[rev-vdW-DF2] cotunnite-type SnCl2 in Pnma, +4.5% biaxial strain in the (100) plane: mh* (harmonic average over directions) = 1.126 m₀, strain-induced change in total energy = 10.37 meV atom⁻¹, average in-plane normal stress (+ tensile, − compressive) = 1.481 GPa
[PBE] Hf1 O3 Sr1 in P4/mbm, under biaxial strain of -4.5% in the (110) plane: strain-induced change in total energy = 73.13 meV atom⁻¹, average in-plane normal stress (+ tensile, − compressive) = -20.26 GPa
[PBEsol] antifluorite Be2C: volume per atom = 6.7 Å³/atom; vs experiment: volume 6.77 Å³/atom (diffraction)
[PBEsol] K2NaGaAs2 in Ibam, -3% biaxial strain in the (001) plane: softest optical mode frequency at q = 0 (negative if unstable) = 71.84 cm-1
[PBE] Si-III: relative energy ΔE vs. the lonsdaleite-type polymorph = 147.3 meV atom⁻¹
[PW91] wurtzite AlAs: incompressibility = 68 GPa; vs experiment: AlAs (F-43m): bulk modulus 74 GPa (X-ray diffraction in a diamond anvil cell)
[PBEsol] Ge1 Mg1 N2 in P3m1, under biaxial strain of +0.8% in the (0001) plane: cell parameter a = 3.235 Å, c lattice constant = 5.348 Å, density = 4.281 g/cm3, average nearest-neighbor distance = 1.881 Å, shortest Mg–X distance (X in the first shell) = 1.995 Å, maximum first-shell Mg–neighbour separation r_max = 2.149 Å; vs experiment: unstrained Ge1 Mg1 N2 (Pna21): density 4.41 g/cm³ (X-ray density, X-ray powder diffraction)
[PET-OMat-S (machine-learned potential)] MnNiAs in P-62m, at 6 GPa: volume per atom = 12.5 Å³/atom
[PBE+D3(BJ)] In2Ge2O7 in Fd-3m: conduction-band effective mass = 0.19 m₀
[PBEsol] Ag1 Ca1 Ga1 Sb2 in P3m1, under biaxial strain of +2% in the (0001) plane: electronic DOS in a window of about ±0.2 eV centered on the Fermi energy = 0.292 states/eV per atom, strain-induced change in total energy = 4.757 meV atom⁻¹, average in-plane normal stress (+ tensile, − compressive) = 1.517 GPa
[PET-OMAD-S (machine-learned potential)] Hg1 S2 Te1 Zn2 in P3m1, lattice parameters set to Cd2HgS2Te values: incompressibility = 25 GPa
[GW (G0W0 from PBE)] Bi1 F3 in Fm-3m: calculated electronic band gap = 5.58 eV
[PET-OMat-S+D3(BJ) (machine-learned potential)] KLaTi2O6 in P4/mmm, +2.4% biaxial strain in the (001) plane, other dimensions held: strain-induced change in total energy = 16.41 meV atom⁻¹, average in-plane normal stress (+ tensile, − compressive) = 8.591 GPa
[PBEsol] Ge2 Pb1 Sn1 in Pmm2, under biaxial strain of -2.4% in the (100) plane (remark: without LO-TO splitting): highest optical phonon frequency at Γ = 222 cm-1
[r²SCAN] C2 Hf3 in P63/mmc: density = 12.32 g/cm3, average nearest-neighbor distance = 2.236 Å, cell parameter a = 3.267 Å, c lattice constant = 16.31 Å, avg. 1NN shell distance (Hf site) = 2.275 Å
[WC] CsAlO2 in Fd-3m: calculated minimum vertical band gap = 4.368 eV